Computed values

According to ωB97M-V//ωB97X-D3(BJ), the MoCl + I channel of gas-phase MoClI dissociation (remark: not checked against measurements) has a bond cleavage energy at 0 K of 2.56 eV.

According to r2SCAN with semicore states, a Zn atom (bonded to 4 O at 1.93 to 2.03 Å) (the lower in coupling of 2 such) in InGaZnO$_{4}$ with an amorphous structure (quenched sample no. 8, free of defects) (remark: such values missed their lab check; a learned potential made the glass) has a ⁶⁷Zn C_Q of -14.7 MHz.

According to transition-state theory on HSE06-D3(BJ)//r2SCAN+rVV10, the reaction O-Mo(NtBu)2(NMe2)* + H2S → O-Mo(NtBu)2(SH)* + HNMe2 (co-reactant's ligand exchange; following O-H* + Mo(NtBu)2(NMe2)2 → O-Mo(NtBu)2(NMe2)* + HNMe2; the grafted Mo is bonded to one O of the surface) on SiO$_{2}$(101) surface (α-cristobalite) bearing 4.9 OH/nm² as single silanols (in-plane supercell area 1.63 nm²) (remark: r2SCAN+rVV10 missed its lab check on barriers; the products lie above the transition state) has a log10 of the rate constant in s⁻¹ from an intermediate at 300 °C of 7.8 and a log10 of the rate constant in s⁻¹ from an intermediate at 400 °C of 8.4.

As measured, Mo2N (I41/amd) has a formation enthalpy of -69.61 kJ/mol (powder, 298 K, combustion calorimetry). According to rev-vdW-DF2, tetragonal Mo$_{2}$N (remark: not checked against measurements; has imaginary modes) has a formation energy of -0.4 eV per atom.

At the r2SCAN-D4//ωB97X-D3(BJ) level, electron-impact ion-pair formation from gas-phase SnH$_{2}$Br giving SnHBr⁺ and H⁻ (remark: not checked against measurements) shows a reaction threshold energy from thermochemistry at 0 K of 9.81 eV.

At the r²SCAN level, polar orthorhombic (Pca21) ZrO2 with La on 6.25% of the cation sites, Si on 3.12% of the cation sites and compensating vacancies on 1.56% of the O sites (stress-free, one quasi-random Zr29La2SiO63 cell, uniform polarization reversal through the tetragonal structure) (remark: the same calculation in r2SCAN+rVV10 missed its lab check; probably an upper bound; real films switch at far lower fields) shows an intrinsic E$_{c}$ from the steepest slope of the path (forward) of 8.0 MV/cm and an intrinsic E$_{c}$ from the steepest slope of the path (backward) of 5.5 MV/cm.

At the HSE level, a Si atom occupying a Zr lattice site (SiZr) in ordered Hf$_{0.5}$Zr$_{0.5}$O$_{2}$ [P$\bar{1}$] (ordered phase of the alloy) shows a lower limit of the stable charge states of -2 e.

According to RPBE//rev-vdW-DF2, SiCl$_{3}$(ads) on HfSi(210) (Si-term., b < c < a) (remark: the same calculation in rev-vdW-DF2 missed its lab check) has an energy of formation from HCl(g), SiH$_{4}$(g) and H$_{2}$(g) of -2.95 eV.

At the scalar-relativistic r2SCAN level, an isolated system of one neutral vanadium atom and one neutral rhenium atom (sign convention: + for a positive Re end, state: lowest found) shows a dipole moment at R = 0.3 Å of 1.22 D, a dipole moment at R = 0.35 Å of 0.74 D, a dipole moment at R = 0.4 Å of 0.00 D, a dipole moment at R = 0.45 Å of -3.10 D, a dipole moment at R = 0.5 Å of -1.00 D and a dipole moment at R = 0.6 Å of -0.03 D.

At the PBEsol ΔSCF on r2SCAN+rVV10 geometries level, an O atom (bonded to C, and to Si of the surface) of intact adsorbed butanal on amorphous Si$_{3}$N$_{4}$ surface with 4.3 NH$_{2}$ and 4.3 NH groups per nm² (areal coverage of 0.86 per square nanometer) (remark: its lab check passed, but had no case like this; one small patch, and a learned potential made the glass; the surface is metastable, as it has a lower form; at best metastable, as a reacted form is lower) shows a binding energy E$_{b}$ of the oxygen 1s level with respect to the vacuum level of the surface without adsorbates (calibrated to one measured line) of 535.21 eV.

At the LAK on r2SCAN geometries level, an In atom (bonded to 5 O at 2.07 to 2.22 Å) in amorphous In-Zn oxide (In:Zn = 1:3) (defect-free, quenched sample 1) (remark: such values missed their lab check, which had only other elements; a learned potential made the glass) shows a nuclear quadrupole interaction constant C_Q(¹¹⁵In) of -151 MHz.

According to GGA-PBEsol, substitutional vanadium in Ru (remark: this method missed its lab check) has an algebraically smallest eigenvalue of P$_{ij}$, the elastic dipole tensor (positive if the crystal expands) of -1.2 eV, an intermediate eigenvalue of the elastic dipole tensor (positive for lattice expansion) of -1.2 eV and an elastic dipole tensor, max. principal value (> 0 for expansion) of -0.5 eV.